C3 Ge1 Pb4 [Amm2] by PET-OMat-S (machine-learned potential) -> volume 22.6 Å³ per atom
B3 In2 N4 P1 [Imm2] by DFT (PBEsol) -> volume 10.5 Å³ per atom
C1 Ge1 Si2 [P3m1] by DFT (PBE) -> volume 15.5 Å³ per atom
ordered AlP0.5As0.5 [R3m], +1% isotropic strain within the (0001) plane by DFT (PBE) -> volume 22.5 Å³ per atom
Al2 Ga1 [C2/c], under 12 GPa pressure by DFT (PBEsol) -> volume 14.8 Å³ per atom
C1 N3 V2 W2 [Pmm2], +2% isotropic strain within the (001) plane by MACE-MPA-0 (machine-learned potential) -> volume 9.7 Å³ per atom
Mo3 Nb1 S8 [P-6m2], ε_[0001] = -0.75%, uniaxial by GFN1-xTB (tight binding) (remark: doubtful: it relaxed to a cell whose proportions differ from the given one's by over 8%) -> volume 17.3 Å³ per atom
CsCl-type AgF, +1% isotropic strain within the (001) plane by PET-OMat-S (machine-learned potential) -> volume 14.0 Å³ per atom [lab value: unstrained AgF (Fm-3m): volume 14.89 Å³/atom (diffraction)]
YScN2 [P4/mmm], +2% uniaxial strain along [110] by DFT (PBEsol) -> volume 13.0 Å³ per atom
As1 Ba1 Ni2 P1 [P4mm], ↑↓↑↓ spin stacking of (100) planes by DFT (PBE) -> volume 19.4 Å³ per atom
Sb1 Sc1 Te3 [R3m] by DFT-LDA -> volume 29.5 Å³ per atom
B1 N8 Sc5 Y2 [P3m1], under 9 GPa pressure by DFT (PBE) -> volume 13.5 Å³ per atom
Al7 As2 N2 P3 [Imm2] by PET-OMat-S (machine-learned potential) -> volume 17.9 Å³ per atom
R-Nb2O5 [C2/m], ε_[100] = +1%, uniaxial by DFT (PBEsol) -> volume 13.9 Å³ per atom [lab value: unstrained Nb2O5 (C2/m): volume 14.64 Å³/atom (diffraction)]
Au3CdPb [P3m1], -0.5% uniaxial strain along [11-20] by PET-OMAD-S (machine-learned potential) -> volume 21.5 Å³ per atom
monoclinic ZrO2 [P2_1/c] by PET-OMat-S (machine-learned potential) -> volume 12.0 Å³ per atom [lab value: volume 11.70 Å³/atom (diffraction)]
rock-salt PbSe, +0.5% isotropic strain within the (111) plane by LAK -> volume 31.8 Å³ per atom [lab value: unstrained PbSe (Fm-3m): volume 28.67 Å³/atom (298 K, diffraction)]
ordered MoS1.5Se0.5 [Pmm2] by PBE+D3(BJ) -> volume 17.9 Å³ per atom
Al1 Ga1 La2 Ni8 [P-6m2] by DFT (PBEsol) -> volume 14.4 Å³ per atom
ScTaP2 [P-3m1], +3% biaxial strain in the (0001) plane by DFT (PBEsol) -> volume 17.6 Å³ per atom
ordered Zr0.5Ti0.5S2 [P-4m2], under 8 GPa pressure by DFT (PBEsol) -> volume 17.5 Å³ per atom
Al3 As4 B1 [Amm2], chemically ordered, Pm by GFN1-xTB (tight binding) -> volume 19.5 Å³ per atom
Nb1 P1 [P-6m2], +1.5% isotropic strain within the (0001) plane by DFT (PBE) -> volume 16.5 Å³ per atom
S2 Se1 Zn3 [I-4m2] by r2SCAN meta-GGA -> volume 20.6 Å³ per atom